DFT results

With PBE+D3(BJ), we obtain for LiBaP (space group #189) ((0001) plane strained biaxially by +0.8%) a calculated band gap of 0.71 eV.
In the lab, unstrained KCrF3 (C2/m) shows a volume of 14.55 Å³/atom (diffraction). With PET-OMat-S (machine-learned potential), we obtain for monoclinic KCrF3 ((001) plane strained biaxially by -1.6%) a cell volume per atom of 15.2 Å³ per atom.